Al2GaFe3 in P4/mmm by MS-PBEl (remark: doubtful: it includes the strain energy of another functional's geometry) => formation enthalpy -0.21 eV per atom
AlAu4U in F-43m by PBEsol+SOC => magnetic moment 0.40 Bohr magnetons per atom
GaZnAgS3 in Cm, -1% isotropic strain within the (001) plane by DFT (PBEsol) => strain-induced change in total energy 1.443 meV atom⁻¹, average in-plane stress (tensile positive) -0.979 GPa
BiTe in F-43m by HSE06 hybrid DFT (remark: doubtful: it includes the strain energy of another functional's geometry) => formation enthalpy 0.27 eV per atom; vs experiment: BiTe (P-3m1): formation enthalpy -34 kJ/mol, or -0.1762 eV/atom (298 K, EMF of concentration cells)
CuLuCaS3 in Cmcm by BEEF-vdW => formation enthalpy -1.69 eV per atom
ZrCrSb in Pnma, +1.6% uniaxial strain along [010] by r2SCAN+rVV10 => magnetic moment 0.00 Bohr magnetons per atom
Pt3NiSi8 in Pm-3m, +2.4% isotropic strain within the (110) plane by WC => power reflection coefficient at 589 nm 43.74 %, optical constant n at 193 nm 2.174, optical constant k at λ = 193 nm 2.340
PdTe in Fm-3m by optB88-vdW => mean atomic volume 22.8 Å^3/atom; vs experiment: PdTe (P63/mmc): volume 21.17 Å³/atom (diffraction)
Ni8Co2Rh in C2/m by vdW-DF-cx => magnetic moment 0.84 Bohr magnetons per atom
rock-salt KBr in Fm-3m, -1.5% uniaxial strain along [111] by PBEsol+D3(BJ) => average high-frequency dielectric constant 2.618, long-wavelength refractive index n∞ averaged over polarisation directions 1.618, birefringence Δn (ne − no) -0.002; vs experiment: unstrained KBr (Fm-3m): electronic permittivity 2.34 (square of refractive index), refractive index 1.5599 (at 589.3 nm, 293 K)
Ge6SSe4Te in P3m1 by r2SCAN meta-GGA => cell parameter a 3.940 Å, unit-cell parameter c 21.35 Å, D_calc 5.274 g cm⁻³, ⟨dNN⟩ 2.639 Å
NiCoFe2Ge8 in Immm, -0.8% isotropic strain within the (010) plane by HSE06 hybrid DFT => calculated VBM–CBM gap 0.00 eV
BaMg2AsBi in Cm, Cm-type order, 61% pairs of dissimilar atoms by HSE06 hybrid DFT => D_calc 5.133 g cm⁻³, ⟨dNN⟩ 2.888 Å, cell parameter a 8.091 Å, unit-cell parameter b 14.05 Å, unit-cell parameter c 8.021 Å, ∠(a, c) of the conventional cell 90.06 °
NiPt2Ti2ZrGe3 in P1, P1-type order, 56% pairs of dissimilar atoms by r2SCAN+rVV10 (remark: doubtful) => effective mass of electrons 1.31 m_0
chalcopyrite AlCuSe2 by HSE06 hybrid DFT => calculated min. direct gap 2.303 eV, directionally averaged hole effective mass (harmonic mean) 0.476 m_0; vs experiment: band gap 2.65 eV (chalcopyrite, 110 K, direct)
PbIr7 in Fm-3m by DFT (PBEsol) (remark: doubtful) => N(E) within ~0.2 eV of EF 0.782 states/eV per atom